Computed values

With DFT (r2SCAN), we obtain for Fe3Co4Ge (P4/mmm) a calculated E_g of 0.00 eV. Calculations on Cs2NaYI6 (Fm-3m) with hybrid DFT (HSE06) yield a calculated E_g of 4.14 eV. Experimentally, Cs2NaYI6 (P21/c) has an optical gap of 3.65 eV (powder, diffuse reflectance). With hybrid DFT (HSE06), we obtain for BaYF5 (C2/c) a calculated E_g of 9.58 eV. With hybrid DFT (HSE06), we obtain for trigonal Mg3Sb2 a calculated E_g of 0.62 eV. Experiment gives Mg3Sb2 (P-3m1) a band gap of 0.8 eV.